Calculated properties

formula & symmetry & case & method & remark & largest local spin magnetic moment μ$_{spin}$ [Bohr magnetons] & experiment \\
\hline
CoFe$_{2}$ & Cmmm & (010) facet, 17.6 Å film & DFT-LDA & - & 2.678 & - \\
CuCrS$_{2}$ (copper chromium disulfide) & R3m & - & PBE+U & - & 3.200 & ordered moment 2.37 μB (for Cr, by neutron diffraction) \\
quartz (silicon dioxide) & P3$_{2}$21 & nitrogen dopant on an oxygen site (NO), 1 in 18 & DFT (PBE) & doubtful & 0.542 & - \\
CrFeBr6 & R3 & - & rev-vdW-DF2 & not the ground state & 3.734 & - \\